First-principles data

Task: estimate the rev-vdW-DF2 result for ordered Hg0.5Zn0.5Te (space group Pmn2_1, orthorhombic) (keeping the PbZnTe2 lattice).
Answer: theoretical band gap 0.75 eV

Q: What does HSE give for Zn3Hg3SeTe5 (space group P3m1, trigonal) ((0001)-plane biaxial strain: +0.5%)?
A: The theoretical band gap is 0.54 eV.

Experimentally, GaAlO3 (alloy, R-3c) has a band gap of 6.45 eV (film, XPS energy-loss onset).
Q: What does GGA-PBEsol give for monoclinic GaAlO3 (space group C2/m)?
A: The theoretical band gap is 3.15 eV.

Task: estimate the r²SCAN result for In3Al4P3As4 (space group R3m) (-1.6% uniaxial strain along [0001]).
Answer: theoretical band gap 1.39 eV

Q: What does PBE0@PBE give for columbite Nb2CaO6?
A: The theoretical band gap is 6.43 eV.

Q: What does HSE06@PBE give for Al5GaN6 (space group P31m, trigonal) (under biaxial strain of +2% in the (11-20) plane, other dimensions fixed)?
A: The theoretical band gap is 4.61 eV.

In the lab, Ba0.5Sr0.5TiO3 (alloy, Pm-3m) shows an optical gap of 3.05 eV (film, spin-coated at 5500 rpm on Si, annealed at 850 C, Tauc plot from reflectance).
Q: What does HSEsol give for BaSrTi2O6 (space group P4/mmm)?
A: The theoretical band gap is 3.05 eV.

Q: What does GGA-PBE give for PbGeO2 (space group Cmc2_1, orthorhombic)?
A: The theoretical band gap is 1.61 eV.

Q: What does GGA-PBE give for ordered Ta0.5Nb0.5O2 (space group P-42_1m, tetragonal)?
A: The theoretical band gap is 0.00 eV.

Q: What does GGA-PBE give for Ni2PdCo (space group C2/m, monoclinic) ([100] axis strained by +2%, remaining dimensions unchanged)?
A: The theoretical band gap is 0.00 eV.

Q: What does PBEsol+U give for ordered Zr0.25Ti0.75O2 (space group C222, orthorhombic)?
A: The theoretical band gap is 2.58 eV.

Q: What does r2SCAN+rVV10 give for TaWMo2C4 (space group P-6m2)?
A: The theoretical band gap is 0.00 eV.

Q: What does GW (G0W0 from PBE) give for ScInN2 (space group P3m1) (-2% biaxial strain in the (0001) plane)?
A: The theoretical band gap is 2.15 eV.

Q: What does TPSS give for Al4CuNiW2 (space group P4/mmm, tetragonal)?
A: The theoretical band gap is 0.00 eV.

Task: estimate the revTPSS result for Ta5HfC6 (space group P-3m1, trigonal).
Answer: theoretical band gap 0.00 eV

Task: estimate the GGA-PBE result for TiTa2C3 (space group C2/m, monoclinic) (uniaxial strain ∥ [100]: -3%).
Answer: theoretical band gap 0.00 eV